At the LDA level, Y6AlGaSe4 (C2/m) (+1.5% biaxial strain in the (001) plane) shows a volume per atom of 23.4 Å³/atom.
At the mBEEF level, iridium trifluoride (R-3c) shows a volume per atom of 12.4 Å³/atom. In experiments on it, the volume is 12.13 Å³/atom (diffraction).
At the BLYP level, SrZnPdGe2 (I-4m2) shows a volume per atom of 21.9 Å³/atom.
At the PBEsol level, Fr2Tl3InCl6 (Amm2) shows a volume per atom of 36.1 Å³/atom.
At the PBEsol level, TaNbSiC3 (P3m1) shows a volume per atom of 12.7 Å³/atom.
At the SOGGA level, niobium monoxide (R-3m) shows a volume per atom of 10.5 Å³/atom. Experiment gives NbO (Pm-3m) a volume of 12.44 Å³/atom (diffraction).
At the r²SCAN level, TiGeO4 (I-4m2) ((1+1) SL) shows a volume per atom of 11.0 Å³/atom.
At the r²SCAN level, Fr2Ga2P2O (C2/m) shows a volume per atom of 26.1 Å³/atom.
At the HSE06 level, Ti6CuSn2 (P-62m) shows a volume per atom of 17.5 Å³/atom.
At the LDA level, TaNbV3Al (R3m) shows a volume per atom of 14.5 Å³/atom.
At the PBEsol level, titanium monosulfide (P-6m2) shows a volume per atom of 14.3 Å³/atom. Experimentally, TiS (R-3m) has a volume of 14.86 Å³/atom (diffraction).
According to r²SCAN, SrLa2Se4 (Fd-3m) has a volume per atom of 36.2 Å³/atom.
According to HSE06, Zr2AgCu (P4/mmm) has a volume per atom of 18.6 Å³/atom.
At the PBEsol level, Ni2Ag3 (R-3m) shows a volume per atom of 14.2 Å³/atom.
According to SevenNet-0 (machine-learned potential), TiZrNi (I4mm) has a volume per atom of 16.8 Å³/atom.
According to r2SCAN+rVV10, KPbIrH6 (F-43m) has a volume per atom of 12.4 Å³/atom.
At the HSE06 level, TaNS (C2/m) shows a volume per atom of 20.2 Å³/atom.
At the r²SCAN level, Sr2CdAsSb (Cmc21) (+1.5% biaxial strain in the (010) plane) shows a volume per atom of 32.2 Å³/atom.
According to MACE-MPA-0 (machine-learned potential), MgLaLuSiO6 (R3) has a volume per atom of 11.0 Å³/atom.
At the PET-MAD-S 1.6 (machine-learned potential) level, Pd7In (I4/mmm) shows a volume per atom of 15.4 Å³/atom.
According to PBEsol, Ga2S2Se (I41md) has a volume per atom of 24.4 Å³/atom.
According to HSE06, CaGa2Se2Te2 (Cccm) has a volume per atom of 28.8 Å³/atom.
According to mBEEF, MnCo (Pmma) (-0.5% biaxial strain parallel to (001)) has a volume per atom of 9.8 Å³/atom.
At the rVV10 level, Hf3PtS3Se5 (P3m1) (-1% biaxial strain in the (0001) plane) shows a volume per atom of 23.4 Å³/atom.
According to MACE-MPA-0 (machine-learned potential), Cs2SrMgBi2 (P-4m2) has a volume per atom of 44.4 Å³/atom.
At the SOGGA level, AlB2N3 (I-4m2) (+0.5% biaxial strain parallel to (001)) shows a volume per atom of 7.3 Å³/atom.
At the r2SCAN+D3(BJ) level, HfSnPtSe6 (Cm) shows a volume per atom of 24.3 Å³/atom.
According to PBEsol, ordered MgSn0.5Ge0.5As0.5P1.5 (P1) has a volume per atom of 24.0 Å³/atom.
At the PBEsol level, Au2Ga2Sn (P-3m1) shows a volume per atom of 20.6 Å³/atom.
At the r²SCAN level, Ti2NbCu3 (P-6m2) shows a volume per atom of 14.5 Å³/atom.
At the SevenNet-l3i5 (machine-learned potential) level, Sr3Sc2O6 (I4/mmm) (+2.4% biaxial strain parallel to (001)) shows a volume per atom of 16.0 Å³/atom.
At the HSEsol level, hexagonal Mn3Sn shows a volume per atom of 17.7 Å³/atom. In experiments on it, the volume is 15.77 Å³/atom (diffraction).